We ran GGA-PBE on CaIrF7 [C2/m] and found that its maximum local magnetic moment is 0.82 μ_B, its J_s is 0.00 T and its ferromagnetic stabilization energy relative to the lowest competing magnetic order is -2 meV per magnetic atom.
When V2WO6 (P42/mnm) is measured, the ordered moment is 0.9 μB (for V, neutron powder diffraction). When inverse trirutile V2WO6 is calculated with r2SCAN+U, the maximum local magnetic moment is 1.51 μ_B, the J_s is 0.00 T and the ferromagnetic stabilization energy relative to the lowest competing magnetic order is -20 meV per magnetic atom.
We ran r2SCAN+U on triclinic Fe3VO6 [P1] and found that its maximum local magnetic moment is 3.90 μ_B and its J_s is 0.00 T.
When monoclinic Ta7Co4B7Te2 [Cm] is calculated with r2SCAN+rVV10 (remark: the magnetic order is undecided), the maximum local magnetic moment is 0.33 μ_B.
When monoclinic Na3Fe4O8 [C2/m] is calculated with r²SCAN (remark: the magnetic order is undecided), the maximum local magnetic moment is 3.90 μ_B, the J_s is 0.00 T and the ferromagnetic stabilization energy relative to the lowest competing magnetic order is -60 meV per magnetic atom.
When trigonal Eu2OI2 [P-3m1] is calculated with r2SCAN+rVV10, the maximum local magnetic moment is 6.74 μ_B, the J_s is 1.13 T, the abs(P(E_F)) is 100 % and the ferromagnetic stabilization energy relative to the lowest competing magnetic order is 0.0 meV per magnetic atom.
When cubic CsKFe4O7 [F-43m] is calculated with r²SCAN, the maximum local magnetic moment is 3.49 μ_B, the J_s is 0.00 T and the ferromagnetic stabilization energy relative to the lowest competing magnetic order is -310 meV per magnetic atom.
When LiMn2F7 [C2/c] is calculated with r2SCAN+U (remark: the magnetic order is undecided), the maximum local magnetic moment is 3.29 μ_B, the J_s is 0.82 T and the ferromagnetic stabilization energy relative to the lowest competing magnetic order is 0.0 meV per magnetic atom.
When Mn3Fe2RuAs3 [Amm2] is calculated with GGA-PBE, the maximum local magnetic moment is 3.17 μ_B, the J_s is 1.21 T, the abs(P(E_F)) is 47 % and the ferromagnetic stabilization energy relative to the lowest competing magnetic order is 67 meV per magnetic atom.
When rhombohedral Fe3MoO6 [R3] is calculated with r²SCAN (remark: the magnetic order is undecided), the maximum local magnetic moment is 3.74 μ_B, the J_s is 0.22 T and the ferromagnetic stabilization energy relative to the lowest competing magnetic order is -13 meV per magnetic atom.
We ran r²SCAN on Cr3CAs [Cmcm] and found that its maximum local magnetic moment is 2.52 μ_B, its J_s is 0.55 T, its abs(P(E_F)) is 79 % and its ferromagnetic stabilization energy relative to the lowest competing magnetic order is -149 meV per magnetic atom.
We ran r²SCAN on CaLa2Cu2O6 [I4/mmm] and found that its maximum local magnetic moment is 0.49 μ_B, its J_s is 0.00 T and its ferromagnetic stabilization energy relative to the lowest competing magnetic order is -72 meV per magnetic atom.
When trigonal Li2Mn(OH)6 [P31c] is calculated with r2SCAN+rVV10 (remark: the magnetic order is undecided), the maximum local magnetic moment is 2.55 μ_B, the J_s is 0.00 T and the ferromagnetic stabilization energy relative to the lowest competing magnetic order is 0.0 meV per magnetic atom.
We ran GGA-PBE on KFeOF2 [P4/mmm] and found that its maximum local magnetic moment is 3.44 μ_B, its J_s is 0.00 T and its ferromagnetic stabilization energy relative to the lowest competing magnetic order is -277 meV per magnetic atom.
When tetragonal MnTiO2F2 [I4_1md] is calculated with r2SCAN+U, the maximum local magnetic moment is 4.17 μ_B, the J_s is 0.00 T and the ferromagnetic stabilization energy relative to the lowest competing magnetic order is -3 meV per magnetic atom.
We ran r²SCAN on monoclinic Pd(BF4)F3 [P2/c] (remark: the magnetic order is undecided) and found that its maximum local magnetic moment is 0.26 μ_B, its J_s is 0.05 T, its abs(P(E_F)) is 67 % and its ferromagnetic stabilization energy relative to the lowest competing magnetic order is 0.0 meV per magnetic atom.